First-principles data

Crystal; Space group; System; experiment; Method; Remark; Result
Cu₂NdGe₂; I4/mmm, No. 139; -; -; r²SCAN; -; "density of states within about 0.2 eV of the Fermi level 0.601 states/eV per atom; spin polarisation near the Fermi level 52.31 %; largest spin moment on one atom 2.813 μB"
Pb7SnS8; P4/mmm; -; -; PET-OMat-S (machine-learned potential); -; formation energy -0.54 eV/atom
SnKSb; P3m1, No. 156; on the lattice of RbSnSb; -; HSE06; -; calculated smallest direct gap 0.614 eV
Ca2SnP2; Cmc21; -; -; PET-MAD-S 1.6 (machine-learned potential); -; volume 24.5 Å³/atom
BaZrO3; I4/mcm; +1.5% shear strain between [110] and [001]; unstrained BaZrO3 (perovskite, Pm-3m): band gap 5.0 eV (powder, optical spectroscopy); PBE0; -; calculated band gap 5.41 eV
Ca2InGaN2; P4mm; at 6 GPa; -; AM05; -; density of states within about 0.2 eV of the Fermi level 0.136 states/eV per atom
SnCa₂SeS₂; C2, No. 5; -; -; r²SCAN; -; volume 24.8 Å³/atom
N2S3O; Cc; -; -; rVV10; -; formation energy 0.04 eV/atom
MoW; Fd3̄m, No. 227; -; -; r²SCAN+SOC; doubtful; "density of states within about 0.2 eV of the Fermi level 0.432 states/eV per atom; mean Fermi velocity 5.395 10⁵ m/s"
Hg₂Cd₃MgS₆; P3m1, No. 156; -; -; AM05; -; hole mass (harmonic mean over directions) 0.242 m_e
LiHIBr; Cm, No. 8; -; -; PBEsol; -; highest zone-centre vibration of the computed cell 1783 cm⁻¹
AlGaMn; P4₂/mmc, No. 131; -; -; HSE12s; doubtful; volume 19.1 Å³/atom
HfAu₂Cs₂Se₃S; P1, No. 1; on the lattice of Cs2Ag2HfSe3S; -; r²SCAN; -; calculated band gap 1.33 eV
InAl4P5; Imm2; -; -; MACE-MPA-0 (machine-learned potential); without LO-TO splitting; highest zone-center phonon frequency 441 cm-1
Nb₄S₃Se₂Te₃; P3m1, No. 156; -; -; HSE06; -; calculated band gap 0.00 eV
RbAsF₄; C2, No. 5; -; -; HSE06; -; calculated band gap 6.25 eV
Cd₃Mg₂S₅; Imm2, No. 44; -; -; PBEsol; -; volume 23.8 Å³/atom
Al₃BP₃Sb; P3m1, No. 156; -; -; OFR2; -; density of states within about 0.2 eV of the Fermi level 0.145 states/eV per atom
D019 WCo3; P63/mmc; -3% uniaxial strain along [0001]; -; EAM (force field); -; lowest optical phonon at the zone centre (negative if imaginary) -95.82 cm⁻¹
Na₂K₂CsH₅; C2/m, No. 12; -; -; r²SCAN; -; formation energy -0.22 eV/atom
ScZnAlO4; Imma; -; -; r²SCAN+D3(BJ); -; volume 10.5 Å³/atom
alpha-rubidium azide; -; -; -; LDA; -; volume 16.8 Å³/atom
PtKO₆I; P312, No. 149; +1.5% biaxial strain in the (11-20) plane, other dimensions held; -; r²SCAN+D3(BJ); -; calculated band gap 2.49 eV
B₂NP; Pmn2₁, No. 31; -; -; GFN1-xTB (tight binding); -; lowest optical phonon at the zone centre (negative if imaginary) 208.7 cm⁻¹
InCl2Br; C2/m; -; -; HSE06+D3; -; "shortest distance from Cl to its first shell of neighbours 2.536 Å; longest distance from Cl to its first shell of neighbours 2.541 Å"
Mo2WSe6; Cm; -; -; r²SCAN+D3(BJ); -; lowest optical phonon at the zone centre (negative if imaginary) 116.7 cm⁻¹
K5H4Cl; Immm; -; -; r²SCAN; without LO-TO splitting; highest zone-center phonon frequency 735 cm-1
Fe₂MnTi₃; P4/mmm, No. 123; at 8 GPa; -; PBEsol; -; volume 12.0 Å³/atom
Ir₃Fe; P4/mmm, No. 123; +3.6% biaxial strain in the (110) plane; -; AM05; -; "density of states within about 0.4 eV of the Fermi level 1.149 states/eV per atom; largest spin moment on one atom 2.591 μB"
W₃HfB₄; Pmm2, No. 25; -; -; PBEsol; -; "density of states within about 0.2 eV of the Fermi level 0.327 states/eV per atom; shear modulus (Hill average) 201.1 GPa; Young's modulus (Hill average) 495.9 GPa; Poisson's ratio (Hill average) 0.233; longitudinal speed of sound in a polycrystal 6.214 km/s; transverse speed of sound in a polycrystal 3.667 km/s"
orthorhombic platinum silicide; -; +4.5% shear strain between [010] and [100]; -; mTASK; -; density of states within about 0.2 eV of the Fermi level 0.213 states/eV per atom
Pd₂SO; Fmmm, No. 69; -; -; PET-OMAD-S (machine-learned potential); -; volume 15.1 Å³/atom